Simulation summary

compound & space group & case & theory & remark & result & measured \\
\hline
orthorhombic KLiTa2O6 & Pmm2, #25 & -1.6% uniaxial strain along [010] & MACE-MPA-0 (machine-learned potential) & - & strain energy 2.984 meV atom⁻¹; uniaxial tensile stress (negative in compression) -4.584 GPa & - \\
CuCdGaO3 & P3m1 & at 8 GPa & r2SCAN+rVV10 & - & density of electronic states g(E) within roughly 0.2 eV on either side of the Fermi level 0.658 states/eV per atom & - \\
tetragonal KLaSn2Se6 & P4/mmm, #123 & - & PW91 & - & formation energy from the elements -0.83 eV per atom & - \\
orthorhombic SiSe2 & Ibam, #72 & - & PBE+D3(BJ) & - & εs 7.0 & - \\
trigonal SnSSe & P3m1, #156 & +0.8% biaxial strain in the (0001) plane & PBE+D3(BJ) & - & a-axis lattice constant 3.776 Å; c-axis length 23.57 Å; volumetric mass density 5.243 g cm⁻³; mean nearest-neighbour (NN) spacing 2.654 Å; minimum first-shell distance around Sn 2.608 Å; d_max from Sn to its first coordination shell 2.714 Å & - \\
Ta8C5 & R-3m & +3% uniaxial strain along [0001] & GGA-PBE & - & average volume per atom 13.4 Å³/atom & - \\
trigonal MgCd2ZnS4 & P3m1, #156 & +1.6% uniaxial strain along [11-20] & GGA-PBEsol & - & average strain perpendicular to the loading direction -0.563 % & - \\
cubic AuCdSb & F-43m, #216 & - & PET-OMat-S (machine-learned potential) & without LO-TO splitting & top zone-centre optical mode 95 cm-1 & - \\
hexagonal SnO2 & P6_222, #180 & - & r²SCAN & - & calculated bandgap energy 2.56 eV & SnO2 (rutile, P42/mnm): band gap = 3.8 eV (powder, UV-vis-NIR diffuse reflectance) \\
tetragonal SrCaRu2O6 & I-42m, #121 & +1.5% uniaxial strain along [110] & GGA-PBEsol & - & a-axis lattice constant 5.498 Å; c-axis length 7.648 Å; volumetric mass density 6.117 g cm⁻³; mean nearest-neighbour (NN) spacing 2.048 Å; minimum first-shell distance around O 1.912 Å; d_max from O to its first coordination shell 2.004 Å & - \\
Ba2ZnBiSb & Ima2 & +2.4% biaxial strain in the (100) plane & GGA-PBE & - & a-axis lattice constant 7.061 Å; cell parameter along the b axis 14.78 Å; c-axis length 7.518 Å; volumetric mass density 5.680 g cm⁻³; mean nearest-neighbour (NN) spacing 3.093 Å; minimum first-shell distance around Bi 2.906 Å & - \\
Ga3B3N4As2 & P3m1 & on the lattice of Ga3B3N4P2 & rev-vdW-DF2 & - & density of electronic states g(E) within roughly 0.4 eV on either side of the Fermi level 0.317 states/eV per atom & - \\
anatase HfO2 & I41/amd & at 9 GPa & GW (G0W0@PBE) & - & calculated bandgap energy 6.37 eV & HfO2 (phase not stated) at ambient pressure: band gap = 5.8 eV \\
hexagonal In2SeS & P-6m2, #187 & - & r2SCAN+D3(BJ) & - & reciprocal of the direction-averaged inverse hole effective mass 0.284 m_e & - \\
trigonal TaNb3Se8 & P3m1, #156 & - & PBE+D3(BJ) & - & formation energy from the elements -0.85 eV per atom & - \\
tetragonal Fe6CoNi5 & P4/mmm, #123 & +1% biaxial strain in the (001) plane & MACE-MPA-0 (machine-learned potential) & - & strain energy 1.538 meV atom⁻¹; average in-plane stress (σxx + σyy)/2 (tensile > 0) 2.076 GPa & - \\
Mn3Fe2Ni5 & P4/mmm & +1.5% biaxial strain in the (001) plane & PET-OMat-S (machine-learned potential) & - & average volume per atom 12.2 Å³/atom & - \\
rhombohedral In3Ga2P2As3 & R3m, #160 & - & r²SCAN & - & average volume per atom 25.1 Å³/atom & - \\
SnMoS4 & - & 2D form, +1% biaxial strain in its plane & RPBE & - & electron work function 5.92 eV & - \\
trigonal PbCd2ZnSe4 & P3m1, #156 & at 1.5 GPa & GGA-PBE & - & volume strain εV -3.582 % & - \\
hexagonal LaPd5 & P6/mmm, #191 & - & MACE-MPA-0 (machine-learned potential) & - & c44 43.79 GPa; ν (Hill average) 0.325; polycrystalline longitudinal elastic wave velocity vl 4.259 km s⁻¹; S-wave velocity of the polycrystalline material 2.170 km s⁻¹; Debye temperature from elastic constants 270.6 K & - \\
orthorhombic LiLaCdAs2 & Pmmm, #47 & at 5 GPa & vdW-DF-C09 & - & calculated bandgap energy 0.00 eV & - \\
trigonal NbTa2C3 & P-3m1, #164 & - & r²SCAN & - & density of electronic states g(E) within roughly 0.4 eV on either side of the Fermi level 0.317 states/eV per atom & - \\
orthorhombic IrPtSi2 & Pmn2_1, #31 & +4.5% shear strain between [010] and [100] & SevenNet-l3i5 (machine-learned potential) & - & strain energy 1.221 meV atom⁻¹; tangential stress 0.874 GPa & - \\
MoO2Br2 & - & 2D form, -0.5% biaxial strain in its plane & GGA-PBE & - & calculated bandgap energy 1.34 eV & - \\
cubic KO4Cl & F-43m, #216 & at 4.5 GPa & PET-OMat-S (machine-learned potential) & - & average volume per atom 15.6 Å³/atom & KO4Cl (F-43m) at ambient pressure: volume = 17.37 Å³/atom (diffraction) \\
monoclinic Sc4In3N7 & C2/m, #12 & -1% uniaxial strain along [010] & GGA-PBE & without LO-TO splitting & top zone-centre optical mode 553 cm-1 & - \\
tetragonal NaAuSe & P4/nmm, #129 & - & r2SCAN+rVV10 & - & calculated bandgap energy 0.00 eV & - \\
trigonal Hg2Mn4Se5Te & P3m1, #156 & - & LDA & - & density of electronic states g(E) within roughly 0.4 eV on either side of the Fermi level 0.207 states/eV per atom; spin polarisation in the vicinity of the Fermi level -64.04 %; maximum atom-resolved spin moment 4.614 μB & - \\
RuPt2Ni3Si6 & P4mm & - & optB88-vdW & - & magnetic moment 0.04 μB per atom & - \\
cubic BaZrO3 & Pm-3m & +2% uniaxial strain along [111] & LDA & - & strain energy 4.133 meV atom⁻¹; uniaxial tensile stress (negative in compression) 4.589 GPa & - \\
tetragonal BaSrHf2O6 & P4/mmm, #123 & -1.5% biaxial strain in the (001) plane & GGA-PBEsol & - & average volume per atom 13.8 Å³/atom & - \\